Calculations on Ga2Pt3 [P-3m1] with r2SCAN meta-GGA yield a calculated energy gap of 0.00 eV.
Calculations on CuPt7 [Fm-3m] (ε_biax = +3% in the (001) plane) with DFT (PBEsol) yield an average volume per atom of 14.9 Å^3/atom. Measurements on unstrained CuPt7 (Fm-3m) find a volume of 14.77 Å³/atom (diffraction).
Calculations on sodium hexafluoroiridate(IV) [P-31m] (at a pressure of 15 GPa) with rev-vdW-DF2 yield a total magnetic moment per atom of 0.11 μ_B/atom.
Calculations on IrMoTaV [F-43m] with SCAN (remark: doubtful: it includes the strain energy of another functional's geometry) yield a formation enthalpy of -0.46 eV atom⁻¹.